Within rigid-ion Morse (force field), tetragonal ZrGeO4 in P-4m2, tetragonal is found to have an average volume per atom of 10.9 Å3/atom. When ZrGeO4 (I41/a) is measured, the volume is 10.41 Å³/atom (diffraction).

Within rev-vdW-DF2, orthorhombic AlPb2NbO6 in Amm2, orthorhombic (67% unlike-species pairs, Amm2 ordering) is found to have a hole effective mass (harmonic mean over directions) of 0.563 m₀.

Within PBEsol, tetragonal ordered Sn0.5Ge0.25Si0.25 in P-4m2, tetragonal (+1% axial strain in the [110] direction) is found to have an average volume per atom of 27.8 Å3/atom.

orthorhombic ZrNiGe2 in Pmn2_1, orthorhombic was studied in LDA, where its average volume per atom equals 15.4 Å3/atom.

tetragonal GeO2 (biaxially strained by +0.5% in the (001) plane) was studied in PBEsol+D3(BJ), where its strain-induced change in total energy equals 0.470 meV per atom and its average in-plane normal stress (+ tensile, − compressive) equals 1.943 GPa.

Within PBEsol+D3(BJ), 2H-SiC in P63mc (+0.75% biaxial strain in the (10-10) plane) is found to have a strain-induced change in total energy of 1.691 meV per atom and an average in-plane normal stress (+ tensile, − compressive) of 4.156 GPa.

tetragonal ordered Al0.5Ga0.5P in P-4m2, tetragonal (biaxially strained by -3% in the (001) plane) was studied in PBEsol, where its ε⊥ (normal to the (001) plane) equals 2.820 %.

Within optB88-vdW, ZrSe2 in P21/c is found to have a computed band gap Eg of 0.39 eV. In the lab, ZrSe2 (C6 (CdI2 type), P-3m1) shows an optical gap of 1.2 eV (298 K).

cubic MnHf3O4F6 in Fm-3m, cubic was studied in PBE+U, where its highest spin magnetic moment among all atomic sites equals 4.710 μ_B.

Within HSE03, trigonal ordered TaS0.5Se1.5 in P3m1, trigonal is found to have a computed band gap Eg of 0.00 eV.

tetragonal Ca2SrZr3O9 in P4/mmm, tetragonal was studied in rigid-ion Morse (force field) (remark: without LO-TO splitting), where its ω_max(Γ) equals 929 cm^-1.

Within PET-MAD-S 1.6 (machine-learned potential), tetragonal AgCuIn4 in I422, tetragonal (+3% strain along [001], no Poisson relaxation) (remark: without LO-TO splitting) is found to have an ω_max(Γ) of 152 cm^-1.

Within PBEsol, monoclinic SrZrZn4Sb4 in P2/m, monoclinic (biaxially strained by +3% in the (001) plane) is found to have an average volume per atom of 24.5 Å3/atom.

Within GLLB-SC, a nanosheet of ordered As2Se1.5S1.5 (+4% uniaxial strain along the shortest lattice vector) is found to have a hole effective mass (harmonic mean over directions) of 0.662 m₀.

Within MACE-MPA-0 (machine-learned potential), monoclinic ordered Hf0.25Zr0.75Si in Pm, monoclinic is found to have a polycrystalline shear modulus in the Voigt-Reuss-Hill approximation of 103.1 GPa, a Hill Young's modulus EH of 251.5 GPa, a νH of 0.219, a polycrystalline longitudinal sound velocity of 6.534 km/s, an aggregate shear-wave velocity VS of 3.919 km/s and a θD from the mean sound velocity of 497.7 K.

WMoS2Se2 in P-6m2 (-0.5% uniaxial strain along [1-100]) was studied in PBE+D3(BJ), where its mean transverse strain ε_trans equals 0.086 %.

hexagonal Ta3SnS6 in P6_3/mcm, hexagonal was studied in PBEsol, where its computed band gap Eg equals 0.00 eV.

Within revPBE, Zr3Si3N8 in P-6 (+0.8% biaxial strain in the (0001) plane) is found to have a computed lowest direct band-gap energy E_dir of 2.187 eV.

rhombohedral ordered AlTe0.5Se0.5 in R3m, rhombohedral was studied in CHGNet 0.3.0+D3(BJ) (machine-learned potential), where its lowest zone-centre optic mode frequency (negative when imaginary) equals 15.08 cm^-1.

monoclinic SnGe4Si7 in Cm, monoclinic (+0.75% axial strain in the [010] direction) was studied in mBJ (remark: doubtful), where its electron effective mass equals 0.31 m₀.

cubic perovskite KNiF3 was studied in PBE+U, where its highest spin magnetic moment among all atomic sites equals 1.855 μ_B. When it is measured, the ordered moment is 2.2 μB (perovskite, for Ni).

orthorhombic Ti3WSi4 in Pmmm, orthorhombic was studied in PBE, where its density of states within about 0.2 eV of the Fermi energy equals 0.604 states/eV per atom.

Within PBEsol, monoclinic Ba2LaNbO6 in C2/m, monoclinic is found to have a computed band gap Eg of 3.06 eV.

Within PBEsol, orthorhombic MgZnGeO4 in Imma, orthorhombic (+1% axial strain in the [100] direction) is found to have an average volume per atom of 10.6 Å3/atom.